Calculated properties

## ScNi2 intermetallic (No. 227)
RPBE results
volume: 14 Å³ per atom
experiment: volume 13.72 Å³/atom (diffraction)

## Heusler Ni2MnSn
LDA results
volume: 13 Å³ per atom
experiment: volume 13.85 Å³/atom (diffraction)

## rock-salt TiC
PET-OMATPES (a learned potential that was trained on r2SCAN), at its own relaxed structure and not DFT's results
volume: 10 Å³ per atom
experiment: volume 10.13 Å³/atom (diffraction)

## calcite-type FeBO3
r2SCAN0 results
volume: 9 Å³ per atom
experiment: volume 8.95 Å³/atom (diffraction)

## cubic Mg2Ge
PBEsol results
volume: 21 Å³ per atom

## V4O7 (vanadium oxide) (No. 2)
r2SCANh results
volume: 10 Å³ per atom
experiment: volume 10.04 Å³/atom (diffraction)

## BeAlSiO4(OH) (No. 14)
r2SCAN+D4 results
volume: 9 Å³ per atom
experiment: volume 8.67 Å³/atom (diffraction)

## K2NiF4-type Sr2RuO4
PBEsol results
volume: 13 Å³ per atom
experiment: volume 13.60 Å³/atom (diffraction)

## Ni3P (nickel phosphide) (No. 82)
vdW-DF-cx results
volume: 11 Å³ per atom
experiment: volume 10.98 Å³/atom (diffraction)

## CuSiO3·H2O (R-3)
rVV10 results
volume: 10 Å³ per atom
experiment: volume 9.34 Å³/atom (diffraction)

## RbPb2Cl5 (rubidium lead chloride) (No. 14)
BEEF-vdW results
volume: 31 Å³ per atom

## Ba2BiInS5 (barium bismuth indium sulfide) (No. 36)
PBE results
volume: 28 Å³ per atom
experiment: volume 27.36 Å³/atom (293 K, diffraction)

## α-As2Te3
r2SCANh results
volume: 31 Å³ per atom
experiment: volume 28.47 Å³/atom (diffraction)

## lorándite TlAsS2
revTPSS results
volume: 26 Å³ per atom
experiment: volume 25.76 Å³/atom (diffraction)

## monoclinic LaVO4
LAK results
volume: 14 Å³ per atom
experiment: volume 13.90 Å³/atom (293 K, diffraction)

## Cs3Cu2I5 (Pnma)
PBEsol results
volume: 41 Å³ per atom
experiment: volume 42.61 Å³/atom (diffraction)

## tetragonal TlSe (No. 140)
revTPSS results
volume: 28 Å³ per atom
experiment: volume 28.02 Å³/atom (diffraction)

## Bi2Ga4O9 (Pbam)
HSEsol results
volume: 13 Å³ per atom
experiment: volume 12.95 Å³/atom (300 K, diffraction)

## tetragonal CeC2 (No. 139)
PET-OMATPES (a learned potential that was trained on r2SCAN), at its own relaxed structure and not DFT's results
volume: 16 Å³ per atom
experiment: volume 16.21 Å³/atom (diffraction)

## Cr23C6 (chromium carbide) (No. 225)
HSEsol results
volume: 12 Å³ per atom
experiment: volume 10.41 Å³/atom (diffraction)

## delafossite PdCrO2
r2SCAN+rVV10 results
volume: 11 Å³ per atom

## ErFeO3 orthoferrite
HSEsol results
volume: 11 Å³ per atom
experiment: volume 11.15 Å³/atom (diffraction)

## CaAl4O7 (C2/c)
vdW-DF3-opt2 results
volume: 13 Å³ per atom
experiment: volume 12.32 Å³/atom (diffraction)

## AlB2-type YSi2
vdW-DF3-opt2 results
volume: 19 Å³ per atom
experiment: volume 17.71 Å³/atom (diffraction)

## tetragonal Na3SbS4
vdW-DF2 results
volume: 25 Å³ per atom
experiment: volume 23.39 Å³/atom (diffraction)

## Li(H2SeO3)(HSeO3) (No. 7)
PBE results
volume: 12 Å³ per atom
experiment: volume 10.77 Å³/atom (diffraction)

## ErPdSb (erbium palladium antimonide) (No. 216)
PBE0 results
volume: 23 Å³ per atom

## La4Cu6MnS10 (P-1)
LAK results
volume: 21 Å³ per atom
experiment: volume 19.36 Å³/atom (diffraction)

## VMoO5 (vanadium molybdenum oxide) (No. 85)
HSE06+D3 results
remark: D3 may have made this false
volume: 13 Å³ per atom
experiment: volume 13.30 Å³/atom (diffraction)

## CdSb (cadmium antimonide) (No. 61)
r2SCAN results
volume: 29 Å³ per atom
experiment: volume 28.46 Å³/atom (diffraction)

## orthorhombic YbFeO3
RPBE results
volume: 12 Å³ per atom
experiment: volume 11.01 Å³/atom (diffraction)

## hexagonal Ce2O3
r2SCAN results
volume: 16 Å³ per atom
experiment: Ce2O3 (P321): volume 15.80 Å³/atom (diffraction)